scheelite-type EuWO4: calculated and measured properties

Lattice constant a: calculated: r2SCAN+rVV10 5.349 Å; DFT (PBEsol) 5.33 Å; DFT (PBE) 5.426 Å; HSEsol 5.376 Å; DFT (LDA) 5.262 Å; r2SCAN0 5.41 Å; BLYP 5.495 Å; revPBE 5.494 Å; PBE0 5.443 Å; r2SCANh 5.4 Å; RPBE 5.519 Å; DFT (r2SCAN) 5.38 Å; hybrid DFT (HSE06) 5.447 Å; B3LYP 5.495 Å | expt.: 5.411 Å (scheelite type)
Electronic dielectric constant: calculated: r2SCAN with independent particles and r2SCAN's gap, on the r2SCAN structure 10.7; DFT (LDA) 17.3; RPBE 7.72; r2SCAN shifted to the HSE06 gap 5.96; hybrid DFT (HSE06) 3.7; B3LYP 3.76; r2SCAN with independent particles and HSE06's gap, on the r2SCAN structure 5.97; HSEsol 4.02; PBE0 3.68 | expt.: 3.24 (scheelite type)
Static dielectric constant: calculated: RPBE 14.5; HSEsol 9.53; DFT (LDA) 24; PBE0 9.5; B3LYP 9.65; hybrid DFT (HSE06) 9.54 | expt.: 7.3 (scheelite type, at 450 kHz)
Lattice constant c: calculated: BLYP 12.1 Å; r2SCANh 11.84 Å; DFT (LDA) 11.29 Å; HSEsol 11.74 Å; DFT (PBEsol) 11.55 Å; hybrid DFT (HSE06) 11.98 Å; r2SCAN0 11.86 Å; B3LYP 12.13 Å; DFT (r2SCAN) 11.73 Å; r2SCAN+D4 11.68 Å; RPBE 12.23 Å; DFT (PBE) 11.89 Å; r2SCAN+rVV10 11.62 Å; PBE0 11.97 Å | expt.: 11.936 Å (scheelite type)
Bulk modulus: calculated: DFT (r2SCAN) 76 GPa | expt.: 65 GPa (powder, equation of state fitted to measured pressure-volume data)